| Crystal | Space group | Case | Method | Remark | Result | experiment |
|---|---|---|---|---|---|---|
| h-scandium mononitride | P63/mmc | - | r2SCAN meta-GGA | without LO-TO splitting | top zone-centre optical mode 520 cm^-1 | ScN (Fm-3m): highest zone-centre phonon 340.7 cm⁻¹ (film, spectroscopic ellipsometry) |
| LaY | R3m | at 4 GPa | DFT-LDA | - | DOS within ~0.2 eV of E_F 1.274 states/eV per atom; enthalpy relative to the P-6m2 phase -54.07 meV per atom | - |
| PbZrO3 | Amm2 | -2% biaxial strain in the (001) plane | PET-OMat-S (machine-learned potential) | - | mean atomic volume 14.7 Å3/atom | unstrained PbZrO3 (Amm2): volume 14.36 Å³/atom (diffraction) |
| ordered Ge0.5Si2.5N4 | I-4 | (100)-plane biaxial strain: +3% | GFN1-xTB (tight binding) | - | conduction-band effective mass 0.83 m0 | - |
| TeMoO6 | P4/mmm | - | DFT (PBEsol) | doubtful | DOS within ~0.2 eV of E_F 0.166 states/eV per atom | - |
| ordered PbSi0.5Ge1.5 | P3m1 | - | SevenNet-l3i5 (machine-learned potential) | without LO-TO splitting | top zone-centre optical mode 318 cm^-1 | - |
| KLaTi2O6 | Amm2 | - | DFT (PBE) | - | a-axis length 7.861 Å; b-axis lattice constant 5.586 Å; lattice constant c 5.605 Å; mass per unit volume 4.989 g/cm^3; mean nearest-neighbour distance 2.067 Å; minimum first-shell distance around O 1.895 Å | - |
| V5B2Si T2 phase | - | - | r2SCAN meta-GGA | - | a-axis length 5.758 Å; lattice constant c 10.71 Å; mass per unit volume 5.696 g/cm^3; mean nearest-neighbour distance 2.177 Å; minimum first-shell distance around Si 2.455 Å; maximum first-shell bond length around silicon 2.677 Å | a = 5.81, c = 10.79 Å (T2, X-ray powder diffraction) |
| Pt2Ni2GeSi3 | Pm | (100)-plane biaxial strain: -2% | DFT (PBE) | - | DOS within ~0.2 eV of E_F 0.256 states/eV per atom; strain-induced change in total energy 8.966 meV per atom; average in-plane stress (tensile positive) -4.770 GPa | - |
| high-temperature hexagonal CsCuCl3 | P63/mmc | - | PET-OMat-S (machine-learned potential) | - | mean atomic volume 27.9 Å3/atom | CsCuCl3 (P6122): volume 26.94 Å³/atom (diffraction) |
| VIr2NbO8 | Pm | - | DFT (PBEsol) | doubtful: the average over energy may be far from the value at the Fermi level itself, and can even change the other way | DOS within ~0.4 eV of E_F 0.465 states/eV per atom | - |
| LiCuAl2 | P-3m1 | - | PET-MAD-S 1.6 (machine-learned potential) | - | compression modulus 37 GPa | - |
| Ir2Pd | I4/mmm | -1.6% biaxial strain in the (001) plane | SCAN | doubtful | strain-induced change in total energy 12.04 meV per atom | - |
| delafossite PtCoO2 | - | (0001)-plane biaxial strain: -2.25% | DFT-LDA | - | Fermi velocity averaged over the Fermi surface 5.201 10⁵ m/s | - |
| AuCu3Sn4 | Pmma | +1% biaxial strain in the (001) plane | r2SCAN meta-GGA | - | maximum first-shell bond length around gold 2.932 Å; out-of-plane strain ε_⊥ for the (001) orientation -0.963 % | - |
| orthorhombic platinum silicide | Pnma | +2% biaxial (001) strain at constant perpendicular cell length | DFT (PBEsol) | - | DOS within ~0.2 eV of E_F 0.237 states/eV per atom; strain-induced change in total energy 14.97 meV per atom; average in-plane stress (tensile positive) 7.631 GPa | - |